Simulation summary

With r2SCAN, we obtain for gamma-Bi2MoO6 an electron polaron mass of 4.6 m_e and a hole polaron mass of 11 m_e.
With r2SCAN with spin–orbit coupling, we obtain for GaGeSe [R-3m, rhombohedral] (remark: The undoped crystal's own electrons and holes change the coefficient by 10 μV/K or more up to 10¹⁸ per cm³ at 900 K, and the second set's often at heavier doping and lower temperature too. Those values hang on the gap, and on giving electrons and holes the same relaxation time. r2SCAN usually makes a gap too narrow. HSE06 gives these bands a gap of 0.98 eV) a undoped conductivity over relaxation time (a, 300 K) of 3.2e-06 ×10¹⁸ per Ω m s and a undoped conductivity over relaxation time (c, 300 K) of 6.3e-06 ×10¹⁸ per Ω m s.
Calculations on BaPtSb [P63/mmc, hexagonal] with r2SCAN+rVV10 yield a field gradient Vzz (Pt) of 20.0 ×10²¹ V/m² and a field gradient's asymmetry (Pt) of 0.00.
With r2SCAN+rVV10, we obtain for CaAg2NpBr8 [P2/m, monoclinic] a nearest neighbours (Ag–Br) of 2.74 Å, a nearest neighbours (Np–Br) of 2.76 Å and a nearest neighbours (Ca–Br) of 2.79 Å.
Calculations on Sr2MnNi3Ge4 [P-4m2, tetragonal] with r2SCAN with spin–orbit coupling yield an orbital moments (spins along c, Mn) of 0.010 μB and an orbital moments (spins along a, Mn) of 0.012 μB.
With r2SCAN, we obtain for MgCu2Au2 [C2/m, monoclinic] a field gradient Vzz (Au) of -7.47 ×10²¹ V/m², a field gradient's asymmetry (Au) of 0.47, a quadrupole coupling size (Au) of 98.8 MHz and a highest NQR line (Au) of 51.2 MHz.
Calculations on the 197Au Mössbauer spectrum of La3RhAu [Cmcm] with r2SCAN yield a quadrupole splitting (Au) of -2.32 mm/s, a field gradient Vzz (Au) of -21.3 ×10²¹ V/m² and a field gradient's asymmetry (Au) of 0.39.
With HSE06 with spin–orbit coupling, we obtain for Pb2O3 [Cmcm, orthorhombic] a undoped Seebeck coefficient (900 K) of -671 μV/K.
With r2SCAN, we obtain for BaAuIn2Sn [I4mm, tetragonal] a field gradient Vzz (Au) of -6.33 ×10²¹ V/m² and a field gradient's asymmetry (Au) of 0.00.
Calculations on a neutral La vacancy in LaNi5Sn [P63/mmc] (site 2c at 1/3 2/3 0.25, La-rich) with r2SCAN yield a unrelaxed formation energy of 4.88 eV.
With r2SCAN, we obtain for Cu3Te2S [Cmcm] a daylight through a 10 nm film of 56 %.
With HSE06, we obtain for a vacancy on the S sublattice paired with C at the S position in tungstenite (WS2) [P63/mmc, hexagonal] a binding energy (positive if they attract) (Fermi level at the conduction band's bottom) of 0.15 eV.
With HSE06, we obtain for an O self-interstitial paired with W at the Hf position in monoclinic HfO2 (remark: the host may rearrange around W_Hf–O_i(-4); shallow levels aren't counted) a lowest stable charge of -4 e.
With r2SCAN+U, we obtain for PbCo(PO4)2 [C2/m, monoclinic] an energy above hull of 40 meV/atom and a density of 5.28 g/cm³.
With r2SCAN with spin–orbit coupling, we obtain for Sc2TiCo3 [Cmmm] an orbital moments (spins along c, Sc) of -0.009 μB, an orbital moments (spins along c, Ti) of -0.016 μB, an orbital moments (spins along a, Sc) of -0.009 μB and an orbital moments (spins along a, Ti) of -0.016 μB.
Calculations on SrPt2Ga2 [I4/mmm] with r2SCAN yield a field gradient Vzz (Pt) of -2.90 ×10²¹ V/m² and a field gradient's asymmetry (Pt) of 0.00.
With r2SCAN, we obtain for CrNiIr2 [I4/mmm] a Curie Weiss temperature of 358 K.
Calculations on the 197Au Mössbauer spectrum of Ag2AuSbSe4 [I-4, tetragonal] with r2SCAN+rVV10 yield a quadrupole splitting (Au) of -0.38 mm/s, a field gradient Vzz (Au) of -3.58 ×10²¹ V/m² and a field gradient's asymmetry (Au) of 0.00.
With a learned potential, we obtain for S71Sb18Si11 glass (remark: the network and its density may be an artifact of the potential) a mean coordination of 2.406.
With r2SCAN with spin–orbit coupling, we obtain for FePt9Al2 [P4/mmm, tetragonal] a magnetic anisotropy constant of 0.75 MJ/m³ and a magnetic anisotropy energy of 0.82 meV per magnetic atom.
Calculations on CrMnP [P-62m, hexagonal] with r2SCAN with spin–orbit coupling yield an orbital moments (spins along c, Cr) of -0.005 μB, an orbital moments (spins along c, Mn) of 0.014 μB, an orbital moments (spins along a, Cr) of -0.003 μB and an orbital moments (spins along a, Mn) of 0.013 μB.
With r2SCAN+rVV10, we obtain for Ni(ClO4)2 [R-3, rhombohedral] (evaluated at temperature T = 300 K) a four phonon percent of heat carrying phonons scattering of 8 and a tunnelling percent of conductivity of 7.
Calculations on antisite In on the Cu sublattice in CuAuIn2S4 [Fmm2, orthorhombic] with HSE06 (remark: further charges may be stable) yield a transition level above valence band (+2/+1) of 1.65 eV, a transition level below conduction band (+2/+1) of 0.10 eV, a transition level above valence band (+1/0) of 1.73 eV and a transition level below conduction band (+1/0) of 0.02 eV.
With r2SCAN, we obtain for CoIr [Pnma, orthorhombic] a field gradient Vzz (Ir) of 2.88 ×10²¹ V/m² and a field gradient's asymmetry (Ir) of 0.14.
With r2SCAN with spin–orbit coupling, we obtain for MnSiS4 [C2/m, monoclinic] a magnetic anisotropy constant of 0.024 MJ/m³ and a magnetic anisotropy energy of 0.016 meV per magnetic atom.
Calculations on Tl2NpW3O12 [R-3m, rhombohedral] with r2SCAN shifted to the HSE06 gap yield a refractive index at 589 nm (across c) of 2.29 and a refractive index at 589 nm (along c) of 2.43.
Calculations on Li [Im-3m, cubic] with rVV10 yield an isotropic shear modulus of 4.45 GPa, an isotropic Young's modulus of 12.1 GPa, an isotropic Poisson's ratio of 0.360, an elastic constant C11 of 15.4 GPa, an elastic constant C12 of 13.9 GPa and an elastic constant C13 of 13.9 GPa. Experimentally, Li (Im-3m) has a shear modulus of 4.2 GPa (β (bcc, A2)), a Young's modulus of 11.7 GPa (bcc), a Poisson's ratio of 0.36 (bcc, polycrystal, derived from measured elastic moduli), a C11 of 13.42 GPa (bcc, single crystal, 298 K) and a C12 of 11.28 GPa (single crystal, 300 K).
With r2SCAN with spin–orbit coupling, we obtain for Y3Fe7Ga2 [R-3m, rhombohedral] an orbital moments (spins along c, Ga) of -0.001 μB and an orbital moments (spins along a, Ga) of -0.003 μB.
Calculations on the Bi2GeTe4(0001)/Ar(111) heterointerface with r2SCAN+rVV10 with HSE06 band edges (remark: this method missed its lab check) yield a conduction offset (film less substrate) of -4.34 eV.
With r2SCAN+rVV10, we obtain for the 197Au Mössbauer spectrum of Rb2Au2SeS [Amm2] a quadrupole splitting (Au) of -5.50 mm/s, a field gradient Vzz (Au) of -51.8 ×10²¹ V/m² and a field gradient's asymmetry (Au) of 0.09.
With r2SCAN with HSE06 band edges, we obtain for a vacancy on the Y sublattice in double perovskite Ba2YSbO6 an emission width at 300 K (electron capture at charge -2) of 0.63 eV.
With r2SCAN, we obtain for Ti4PdPt [P4/mmm, tetragonal] a field gradient Vzz (Pt) of -23.6 ×10²¹ V/m² and a field gradient's asymmetry (Pt) of 0.00.